Formula	Space group	System	Functional	Remark	Result	experiment
SnHgCu2SSe3	Cm	-	PET-OMat-S+D3(BJ) (machine-learned potential)	-	lowest zone-centre optic mode frequency (negative when imaginary) 30.69 cm^-1	-
CsBrF<sub>6</sub>	R-3m	-	GGA-PBEsol	-	VRH shear modulus G 4.81 GPa; isotropic Young's modulus in the Voigt–Reuss–Hill (VRH) scheme 12.64 GPa; C11 18.85 GPa; C12 7.58 GPa; C13 7.30 GPa	-
ScNi<sub>4</sub>Zn	F-43m	(001) biaxial strain, ε<sub>∥</sub> = +1.5%, ε<sub>⊥</sub> = 0	HISS	-	average DOS within approximately ±0.2 eV of the Fermi level 0.380 states/eV per atom; strain energy 6.123 meV atom⁻¹; average in-plane stress (tensile positive) 5.055 GPa	-
C<sub>26</sub>H<sub>26</sub>Br<sub>2</sub>N<sub>2</sub>S<sub>3</sub>	P-1	-	HISS	-	theoretical min. direct gap 1.701 eV	-
PdHgIn4	Imma	-	GGA-PBEsol	-	mean atomic volume 23.8 Å^3/atom	-
SrCu<sub>2</sub>SiS<sub>4</sub>	P-42c	external pressure of 4.5 GPa	HSE	-	mean atomic volume 20.2 Å^3/atom	-
ZrSiO<sub>4</sub>	Pmmm	-	r2SCAN+rVV10	doubtful: it includes the strain energy of another functional's geometry	heat of formation -3.05 eV per atom	ZrSiO4 (zircon, I41/amd): formation enthalpy = -2023.8 kJ/mol (298 K)
Pd<sub>2</sub>B	P6<sub>3</sub>/mmc	-	GGA-PBEsol	-	mean atomic volume 12.1 Å^3/atom	Pd2B (Pnnm): volume = 12.47 Å³/atom (diffraction)
CuAg<sub>3</sub>Au<sub>3</sub>In<sub>3</sub>	P3m1	-	GGA-PBEsol	-	mean atomic volume 19.3 Å^3/atom	-
ordered VZrSe<sub>3.5</sub>Te<sub>0.5</sub>	Pm	-	r2SCAN+D3(BJ)	-	⟨d⟩ from the V site to its 6 NNs 2.582 Å	-
Au<sub>2</sub>SnBi	P-3m1	-	GGA-PBEsol	-	mean atomic volume 23.9 Å^3/atom	-
MgCd<sub>5</sub>S<sub>3</sub>Te<sub>3</sub>	P3m1	in the MgHg<sub>5</sub>S<sub>3</sub>Te<sub>3</sub> lattice	HSE	-	theoretical min. direct gap 0.949 eV	-